First-principles data

α′-Ag3In (Pm-3m), (111) surface, 9.6 Å film by r2SCAN meta-GGA -> avg. NN distance r$_{NN}$ 2.934 angstrom, film thickness measured between the outermost atomic centers 7.786 angstrom, shortest interatomic distance 2.921 angstrom
chalcopyrite AgInSe$_{2}$ by MN15 -> calculated bandgap energy 2.13 eV [measured: band gap = 1.19 eV (optical transmission edge)]
Mg2 Pt1 Si1 Sr1 (100) (I4mm, #107), 6.6 Å slab by SCAN+rVV10 (remark: doubtful: it includes the strain energy of another functional's geometry) -> E$_{surf}$ 1.23 J m⁻²
Ga1 In3 Mg12 Zn2 (P$\bar{6}$, #174) by SevenNet-0 (machine-learned potential) -> polycrystalline transverse sound velocity 1.652 km/s, θ$_{D}$ from elastic constants 199.5 K
Ni1 O2 Sb1 (C222$_{1}$, #20) by r2SCAN meta-GGA (remark: doubtful: it includes the strain energy of another functional's geometry) -> formation energy -1.01 eV atom⁻¹
Cr2 K2 O8 Pb1 (R$\bar{3}$m, #166), neutral vacancy on the O sublattice (site 1 of 2), supercell of 26 atoms by HSE06 hybrid DFT -> net spin magnetization integrated over the cell 2 μ_B, maximum spin magnetic moment on a single atom 2.172 μ_B
Cd2 Hg2 Mg1 O5 (C2/m, #12) by GGA-PBEsol -> V/N 13.0 Å³/atom
Ca1 O5 V2 (Pmmn, #59), Gd on the vanadium site, site fraction 1/8 by HSE06 hybrid DFT (remark: doubtful: the run may have ended in a false, metastable or unconverged electronic or spin state) -> calculated largest eigenvalue gap in the neighborhood of the Fermi level 1.840 eV, calculated electronic gap between occupied and empty levels 0.000 eV, net spin magnetization integrated over the cell 6 μ_B
Cu1 In1 Sn1, (101)-oriented film, ~11 Å slab cut parallel to {111} of the cubic parent structure, with Au occupying the outermost In sites by r2SCAN meta-GGA -> work function Φ 4.59 eV
Al3 Ni1 Rh1 Ru1 (P4mm, #99) by PET-OMat-S (machine-learned potential) -> incompressibility 179 GPa
CsPdBr3 (C2/m) by HSE12+SOC -> calculated bandgap energy 3.12 eV
Co1 Ir2 Ru1 (P4/mmm, #123) by optPBE-vdW (remark: doubtful) -> magnetic moment 0.28 μ_B/atom
Hf1 N2 Zr3 (010) (Amm2, #38), 15.2 Å slab by r2SCAN meta-GGA -> work function Φ 3.31 eV
Al1 Co1 Cu3 (110) (I4mm, #107), 3.8 Å slab by GGA-PBEsol -> avg. NN distance r$_{NN}$ 2.377 angstrom, film thickness measured between the outermost atomic centers 2.505 angstrom, shortest interatomic distance 2.285 angstrom
Nb5SiAs2 (I4/mcm) by PET-MAD-S 1.6 (machine-learned potential) -> V/N 16.3 Å³/atom
Cu1 Ge4 La2 Pt1 (010) (Amm2, #38), 6.5 Å slab by PET-MAD-S 1.6 (machine-learned potential) -> E$_{surf}$ 1.11 J m⁻²